Simulation summary

According to BLYP, LaGa6 (P4/mmm, #123) (remark: doubtful: it includes the strain energy of another functional's geometry) has a formation energy per atom of -0.25 eV per atom.

According to GGA-PBEsol, zinc-blende HgTe has a cell volume per atom of 34.5 A^3/atom. In experiments on it, the volume is 34.01 Å³/atom (diffraction).

According to GGA-PBEsol, K2ZnGeCl6 (R3, #146) has an incompressibility of 6 GPa.

According to r2SCAN+rVV10, CsHSe (I4mm) has a unit-cell parameter a of 5.159 Å, a lattice constant c of 8.056 Å, a mass density of 3.298 g/cc and an average nearest-neighbor distance of 2.021 Å.